First-principles data

We ran r2SCAN meta-GGA on Fe3 Si4 Y2 (#72) and found that its net magnetic moment is 0.07 μB/atom.
We ran a learned potential on C2 N6 Sc3 Y6 (#162) (pair: Sc Y) and found that its cost of the cheapest exchange of two atoms by a learned potential, in cells that it relaxed and DFT didn't is -0.18 eV and its height of the lowest other order in the smallest cells, or in any if it lies clearly below the crystal, by a learned potential, in cells that it relaxed and DFT didn't is -37 meV per atom.
When Fe1 Nb2 O3 (#123) is calculated with r2SCAN meta-GGA, the largest atomic moment is 3.02 μB, the magnetisation is 0.00 T, the size of the spin polarisation at Fermi level is 0.00 % and the lead of parallel spins over the best other order is -114 meV per magnetic atom.
We ran r2SCAN+rVV10 on Cs2FeVS4 (F222) and found that its largest atomic moment is 3.18 μB, its magnetisation is 0.00 T and its lead of parallel spins over the best other order is -94 meV per magnetic atom.
We ran HSE06 hybrid DFT on copper(I) ferrite (#154) and found that its calculated least direct gap is 2.05 eV, its density is 4.53 g/cm³ and its energy above competing phases is 116 meV/atom. When CuFeO2 (delafossite, R-3m) is measured, the density is 5.41 g/cm³.
We ran r2SCAN meta-GGA on Cu2Sb-type MnAlGe (P4/nmm) and found that its density is 5.74 g/cm³, its energy above competing phases is 24 meV/atom and its states at Fermi level is 0.30 per eV per atom. In the lab, it shows a density of 5.65 g/cm³ (tetragonal).
We ran r2SCAN+U on Mg1 Mn2 Mo1 O6 (#33) and found that its volume is 11.6 Å³/atom.
We ran r2SCAN meta-GGA on h-yttrium manganate (#185) and found that its volume is 12.3 Å³/atom. As measured, it has a volume of 12.49 Å³/atom (diffraction).
We ran LDA against the same structure relaxed again on As1 Cd1 Na1 (#129) (compare: structure) and found that its energy in LDA above the lower structure in its try's report is 25 meV per atom.
We ran r2SCAN+rVV10 on In2 Se5 Te1 (#164) and found that its volume is 26.5 Å³/atom.
We ran r2SCAN+rVV10 on C4 Co1 (#164) and found that its formation energy is 0.17 eV/atom.
We ran r2SCAN meta-GGA on Nb3 Te4 V2 (#12) and found that its volume is 23.4 Å³/atom.